DFT results

We ran PBEsol on ZnGeN2 in R3m and found that its elastic constant C44 is 70.44 GPa, its Poisson's ratio (Hill average) is 0.291, its longitudinal speed of sound in a polycrystal is 6.700 km/s, its transverse speed of sound in a polycrystal is 3.640 km/s and its elastic Debye temperature is 535.6 K.
When Bi2Sr4O in I4/mmm is calculated with SevenNet-0 (machine-learned potential), the elastic constant C44 is 9.58 GPa, the Poisson's ratio (Hill average) is 0.331, the longitudinal speed of sound in a polycrystal is 3.017 km/s, the transverse speed of sound in a polycrystal is 1.517 km/s and the elastic Debye temperature is 159.2 K.
When TaSiC2 in P63mc is calculated with MACE-MPA-0 (machine-learned potential), the elastic constant C44 is 39.09 GPa.
We ran r2SCAN on YHg in Pm-3m and found that its elastic constant C44 is 41.29 GPa, its Poisson's ratio (Hill average) is 0.312, its longitudinal speed of sound in a polycrystal is 3.501 km/s, its transverse speed of sound in a polycrystal is 1.828 km/s and its elastic Debye temperature is 207.0 K.
When AlScIn2N4 in I-4 is calculated with MACE-MPA-0 (machine-learned potential), the elastic constant C44 is 71.15 GPa, the Poisson's ratio (Hill average) is 0.317, the longitudinal speed of sound in a polycrystal is 6.125 km/s, the transverse speed of sound in a polycrystal is 3.171 km/s and the elastic Debye temperature is 436.4 K.
We ran MACE-MPA-0 (machine-learned potential) on Nb5ZrCN5 in P4mm and found that its elastic constant C44 is 44.50 GPa.
When Tl2HgTe4 in I-4 is calculated with PET-OMAD-S (machine-learned potential), the elastic constant C44 is 17.38 GPa, the Poisson's ratio (Hill average) is 0.282, the longitudinal speed of sound in a polycrystal is 2.332 km/s, the transverse speed of sound in a polycrystal is 1.286 km/s and the elastic Debye temperature is 130.6 K.
We ran PET-OMAD-S (machine-learned potential) on Ta2ZrN3 in P-3m1 and found that its elastic constant C44 is 191.2 GPa.
When Mo2W2TaC5 in P3m1 (7% unlike-species pairs, P3m1 ordering) is calculated with PET-MAD-S 1.6 (machine-learned potential), the elastic constant C44 is 173.7 GPa, the highest zone-centre vibration of the computed cell is 832.3 cm⁻¹ and the energy relative to the P3m1 order with 20% unlike pairs is -1.009 meV/atom.
When SnCuMg in F-43m is calculated with PBE, the elastic constant C44 is 36.28 GPa, the Poisson's ratio (Hill average) is 0.269, the longitudinal speed of sound in a polycrystal is 4.420 km/s, the transverse speed of sound in a polycrystal is 2.486 km/s and the elastic Debye temperature is 301.8 K.
When Ga3InCu4O8 in P-3m1 is calculated with SevenNet-l3i5 (machine-learned potential), the elastic constant C44 is 28.70 GPa.
We ran PET-OMat-S+D3(BJ) (machine-learned potential) on InP in R-3m and found that its elastic constant C44 is 26.71 GPa, its Poisson's ratio (Hill average) is 0.284, its Vickers hardness (empirical estimate) is 4.464 GPa, its longitudinal speed of sound in a polycrystal is 4.559 km/s, its transverse speed of sound in a polycrystal is 2.505 km/s and its elastic Debye temperature is 281.7 K. In experiments on InP (F-43m), the Poisson's ratio is 0.292 (isotropic average of measured elastic constants), the longitudinal speed of sound is 4.99 km/s, the transverse speed of sound is 3.08 km/s and the Debye temperature is 321 K. In experiments on InP (sphalerite, F-43m), the Vickers hardness is 4.35 GPa (50 g load).
We ran SevenNet-l3i5 (machine-learned potential) on Ru2LaKO6 in P4/mmm and found that its elastic constant C44 is 51.76 GPa, its Poisson's ratio (Hill average) is 0.343, its longitudinal speed of sound in a polycrystal is 6.272 km/s, its transverse speed of sound in a polycrystal is 3.063 km/s and its elastic Debye temperature is 439.5 K.
When GaIn3N2As2 in R3m is calculated with SevenNet-l3i5 (machine-learned potential), the elastic constant C44 is 18.21 GPa, the Poisson's ratio (Hill average) is 0.369, the Vickers hardness (empirical estimate) is 3.205 GPa, the longitudinal speed of sound in a polycrystal is 4.144 km/s, the transverse speed of sound in a polycrystal is 1.888 km/s and the elastic Debye temperature is 231.0 K.
We ran MACE-MPA-0+D3(BJ) (machine-learned potential) on Ga5P4As in R3m and found that its elastic constant C44 is 35.76 GPa.
We ran PBEsol on Sn2RbAsBr2 in P-6m2 (fixed RbPb2AsBr2 cell) and found that its elastic constant C44 is 15.81 GPa, its Poisson's ratio (Hill average) is 0.300, its longitudinal speed of sound in a polycrystal is 2.966 km/s, its transverse speed of sound in a polycrystal is 1.585 km/s and its elastic Debye temperature is 165.3 K.